DFT results

Crystal  Space group  System  experiment  Functional  Remark  Result
AlGaP2  P-4m2  -  -  DFT-r2SCAN  doubtful: it includes the strain energy of another functional's geometry  ΔHf -0.63 eV atom⁻¹
O2Ti  Fd-3m  -2.4% uniaxial deformation along [001]  unstrained O2Ti (P42/mnm): volume 10.41 Å³/atom (diffraction)  DFT-PBE  -  average volume per atom 24.6 A^3/atom
cubic Cl3CsPb  Pm-3m  -  density 4.168 g/cm³ (cubic perovskite, 323 K, X-ray), a = 5.605 Å (cubic)  DFT-PBE  -  ρ_calc 3.928 g/cm3; average nearest-neighbor distance ⟨dNN⟩ 3.106 Å; unit-cell parameter a 5.736 Å; average nearest-neighbor distance at the 2-coordinate Cl site 2.868 Å
MoTaTiW  Cmm2  (010) biaxial strain, ε = +0.8%  -  DFT-PBE  -  average volume per atom 16.6 A^3/atom
Si2N2O  Cmc21  +3% biaxial strain in the (001) plane, other dimensions held  -  MACE-MPA-0 (machine-learned potential)  -  strain energy 25.54 meV/atom; direction-averaged in-plane stress σip (positive for tension) 11.01 GPa
Hf6TaNbC8  C2/m  -1.5% biaxial strain in the (001) plane  -  rev-vdW-DF2  -  average DOS within approximately ±0.4 eV of the Fermi level 0.219 states/eV per atom
NbO8Ti2V  Cm  -  -  DFT-PBEsol  -  ΔHf -2.84 eV atom⁻¹
HNaO4Se  P2_1/c  -1.2% uniaxial deformation along [001]  unstrained HNaO4Se (P21/c): volume 13.01 Å³/atom (diffraction)  DFT-r2SCAN  -  average volume per atom 12.7 A^3/atom